Computed values

With DFT-PBEsol, we obtain for tin dioxide (SnO₂) (space group I4/m, No. 87) a mean electron effective mass of 0.30 m_e. Measurements on SnO2 (P42/mnm) find an electron mass of 0.3 m_e (density-of-states).

With DFT-PBEsol, we obtain for HfGeN₂O (space group Cc, No. 9) (-1.5% biaxial strain in (001), no Poisson relaxation) a mean electron effective mass of 0.60 m_e.

With N12-SX, we obtain for LiICl2 (space group P63/mmc) (at 1 GPa) a mean electron effective mass of 0.54 m_e.

Calculations on CsCu₂P (space group I4₁/amd, No. 141) (at 1 GPa) with AK13 yield a mean electron effective mass of 0.53 m_e.

Calculations on B1 aluminum nitride (+1.5% [001] uniaxial strain) with DFT (r2SCAN) yield a mean electron effective mass of 0.40 m_e.

Calculations on NaAlS₂ (space group R-3m, No. 166) with PBEsol+U yield a mean electron effective mass of 0.22 m_e.

With DFT (LDA), we obtain for BaLiBi (space group P63/mmc) (remark: doubtful) a mean electron effective mass of 0.07 m_e.

With DFT (r2SCAN), we obtain for PbZn3Se3Te (space group Imm2) (on the lattice of CdZn3Se3Te) (remark: doubtful: the gap is so narrow that the bands may be inverted) a mean electron effective mass of 0.39 m_e.

Calculations on CsPbBr3 (space group P4/mbm) (-1.2% biaxial strain in the (001) plane) with BEEF-vdW yield a mean electron effective mass of 0.26 m_e.

With DFT-PBEsol, we obtain for FrCs₂Ag₃Sb₂ (space group R-3m, No. 166) a mean electron effective mass of 0.38 m_e.

With WC, we obtain for MgZnTiO₄ (space group Cm, No. 8) (remark: doubtful) a mean electron effective mass of 2.35 m_e.

With WC, we obtain for SrHgS₂O₈ (space group R-3, No. 148) a mean electron effective mass of 0.88 m_e.

Calculations on In₄GaP₃As₂ (space group Imm2, No. 44) with DFT (r2SCAN) yield a mean electron effective mass of 0.05 m_e.

With DFT (r2SCAN), we obtain for BaLaNO (space group Pca2₁, No. 29) a mean electron effective mass of 0.45 m_e.

Calculations on Al2Se3S2 (space group Cm) with rev-vdW-DF2 yield a mean electron effective mass of 0.26 m_e.

Calculations on Al5PAs3Sb (space group Imm2) (on the lattice of Ga5PAs3Sb) with DFT (r2SCAN) (remark: doubtful) yield a mean electron effective mass of 0.35 m_e.

With MGGAC, we obtain for K₂Al₂S₃Te (space group C2, No. 5) (at the lattice parameters of Ag₂Al₂S₃Te) a mean electron effective mass of 0.53 m_e.

Calculations on CuAgSbO₃ (space group Pc, No. 7) with hybrid DFT (HSE06) yield a mean electron effective mass of 1.99 m_e.

With vdW-DF-cx, we obtain for Tl₄MnSnF₁₂ (space group R-3m, No. 166) (at 6 GPa) a mean electron effective mass of 7.00 m_e.

Calculations on polar orthorhombic zirconia with mBEEF (remark: doubtful) yield a mean electron effective mass of 1.36 m_e.

With DFT (r2SCAN), we obtain for bismuth sulfide (Bi₂S₃) (space group P31c, No. 159) a mean electron effective mass of 0.25 m_e. In the lab, Bi2S3 (Pnma) shows an electron mass of 0.76 m_e (polycrystal, 3.4e+19 carriers per cm³, 295 K).

With r2SCAN-L, we obtain for K₄WO₅ (space group I4, No. 79) (ε_biax = +2% in the (110) plane) a mean electron effective mass of 0.72 m_e.

With vdW-DF-C09, we obtain for Cd₂Pb₂SSe₃ (space group P3m1, No. 156) a mean electron effective mass of 0.28 m_e.

With AK13, we obtain for CaPb₂Te₂Se (space group Immm, No. 71) (remark: doubtful) a mean electron effective mass of 0.19 m_e.

With rVV10, we obtain for α-tetrathiafulvalene (C6H4S4) (space group P21/c) (remark: doubtful) a mean electron effective mass of 1.48 m_e.

Calculations on GaAl3SbAs3 (space group P3m1) with MS1 (remark: doubtful: the gap is so narrow that the bands may be inverted) yield a mean electron effective mass of 0.09 m_e.

With DFT (r2SCAN), we obtain for bromoform (CHBr₃) (space group P6₃, No. 173) (at 8 GPa) a mean electron effective mass of 0.71 m_e.

Calculations on C₄F₆ (space group R-3m, No. 166) (at 3 GPa) with DFT (LDA) (remark: doubtful) yield a mean electron effective mass of 4.06 m_e.

Calculations on C₅As₄ (space group R3c, No. 161) with HSE06+D3(BJ) yield a mean electron effective mass of 1.66 m_e.

With DFT-PBEsol, we obtain for Rb₂ScSbS₄ (space group P2/m, No. 10) a mean electron effective mass of 0.75 m_e.

With rev-vdW-DF2, we obtain for HfPt₂Se₆ (space group C2/m, No. 12) a mean electron effective mass of 0.50 m_e.

Calculations on In₂Sc₃GaN₆ (space group Pm, No. 6) with DFT-PBEsol yield a mean electron effective mass of 0.26 m_e.